hexagonal NbNaSe2 (P63/mmc) by PBE → lattice constant a 3.573 Å, lattice constant c 15.02 Å, density 5.476 g/cm³, mean distance to the nearest neighbour 2.716 Å [observed: a = 3.476, c = 15.366 Å (diffraction)]
orthorhombic TaBiPb2O6 (Pmm2) by PBEsol → hole mass (harmonic mean over directions) 1.336 m_e
tetragonal NbBiBa2O6 (P4/mmm) by PBE → lattice constant a 4.324 Å, lattice constant c 8.645 Å, density 6.908 g/cm³, mean distance to the nearest neighbour 2.265 Å, shortest distance from Nb to its first shell of neighbours 1.923 Å, longest distance from Nb to its first shell of neighbours 2.162 Å
monoclinic AlGaIn4Sb6 (Cm), uniaxially strained by +2% along [100] by PBEsol+D3 → computed band gap 0.00 eV
orthorhombic ZnSiO3 (Imm2), uniaxially strained by +1.2% along [100] by PBEsol → lattice constant a 2.784 Å, lattice constant b 10.83 Å, lattice constant c 5.854 Å, density 5.322 g/cm³, mean distance to the nearest neighbour 1.834 Å, shortest distance from Zn to its first shell of neighbours 1.985 Å [observed: unstrained ZnSiO3 (amorphous): density = 3.86 g/cm³ (glass)]
zinc-blende ZnS (F-43m), (110) plane strained biaxially by +0.75% by PBEsol+D3(BJ) → computed band gap 2.35 eV [observed: unstrained ZnS (zincblende, F-43m): band gap = 3.8 eV (direct)]
MgZnSe2 (P4/mmm), +2.25% shear strain between [110] and [001] by PBE → energy relative to the unstrained cell 1.240 meV/atom, shear stress 0.875 GPa
Sb2S3, two-dimensional crystal, both in-plane lattice constants changed by -1% by PBEsol → mean distance to the nearest neighbour 2.687 Å, height between the outermost atoms 6.534 Å, shortest distance from Sb to its first shell of neighbours 2.645 Å, longest distance from Sb to its first shell of neighbours 2.855 Å
orthorhombic ordered Sn0.5Si1.5GeC (Pmm2), (100) plane strained biaxially by -2.4% by PBEsol → longest distance from C to its first shell of neighbours 2.035 Å, strain normal to the (100) plane 2.227 %
tetragonal La6MgSi (P4/mmm) by PET-OMAD-S (machine-learned potential) → formation energy -0.28 eV per atom
trigonal ordered PbZnS1.5Se0.5 (P3m1) by HSE06 → computed band gap 1.28 eV
PbSrTi2O6 (P4mm), +3% uniaxial strain along [110] by PBEsol (remark: doubtful) → mean electron effective mass 0.63 electron masses
Ca2ZrHfO6 (Fm-3m) by r2SCAN → formation energy -3.52 eV per atom
tetragonal Hf11MgSi8 (P4/m) by PET-OMat-S (machine-learned potential) → elastic constant C44 112.7 GPa
rhombohedral Nb3Al (R-3m) by MACE-MPA-0 (machine-learned potential) → formation energy -0.15 eV per atom [observed: Nb3Al (Pm-3n): formation enthalpy = -0.2 eV/atom (powder, 298 K, Knudsen effusion vapour pressure)]
rhombohedral ordered In0.8Ga0.2P0.6Sb0.4 (R3m), (0001) plane strained biaxially by -1.5% by PBEsol → computed band gap 0.00 eV
orthorhombic W5Nb (Cmmm) by PET-OMAD-S (machine-learned potential) → formation energy -0.03 eV per atom
tetragonal TiBaO3 by rigid-ion Morse (force field) (remark: doubtful; without LO-TO splitting) → highest zone-center phonon frequency 645 cm⁻¹ [observed: highest zone-centre phonon = 519 cm⁻¹ (polycrystal, Raman)]
cubic PtK2I6 by TPSS (remark: doubtful) → hole mass (harmonic mean over directions) 0.878 m_e
L10 CuAu (P4/mmm) by LDA → resistivity times mean free path, ρλ (in the basal plane) 8.506 10⁻¹⁶ Ω m², resistivity times mean free path, ρλ (along c) 9.129 10⁻¹⁶ Ω m²
tetragonal ordered Ge0.5Sn0.5TiO3 (P4/mmm) by HSE06 → computed smallest direct gap 2.446 eV
CoAg2Cu (P2/m) by MACE-MPA-0 (machine-learned potential) → lowest optical phonon at the zone centre (negative if imaginary) 51.00 cm⁻¹
BiSb3Te6 (R3m), -1.2% uniaxial strain along [1-100] by PET-OMat-S+D3(BJ) (machine-learned potential) → energy relative to the unstrained cell 0.539 meV/atom, uniaxial stress, positive in tension -0.420 GPa
orthorhombic Al3Zn5 (F222) by PET-OMat-S (machine-learned potential) → formation energy 0.03 eV per atom
ZrSi3O8 (P2/m) by r2SCAN+D3(BJ)-ATM → elastic Debye temperature 962.5 K
trigonal In6NP3Sb2 (P3m1), uniaxially strained by -2.4% along [1-100] by rSCAN (remark: doubtful: the k-mesh, or the interpolation on it, may be too coarse) → density of states within about 0.4 eV of the Fermi level 0.074 states/eV per atom
orthorhombic GaCuPCl (I212121), (100) plane strained biaxially by +1% by PBEsol → volume 20.3 Å³ per atom
Zn2AsBr (R3m), +2.25% shear strain between [0001] and [1-100] by LDA → mean distance to the nearest neighbour 2.395 Å, shortest distance from Zn to its first shell of neighbours 2.311 Å, longest distance from Zn to its first shell of neighbours 2.343 Å
delafossite CuScO2 (R-3m), uniaxially strained by +1.2% along [0001] by PBEsol → lowest optical phonon at the zone centre (negative if imaginary) 135.8 cm⁻¹, mean electronic relative permittivity 6.076, long-wavelength refractive index (mean over directions) 2.465, birefringence (extraordinary less ordinary index) -0.156
cubic GaAgK2H6 (Fm-3m) by PBEsol → volume 11.6 Å³ per atom
BiSbSe3, two-dimensional crystal by r2SCAN (remark: doubtful) → electron affinity 5.02 eV
hexagonal VPBr (P-6m2) by LDA → volume 17.0 Å³ per atom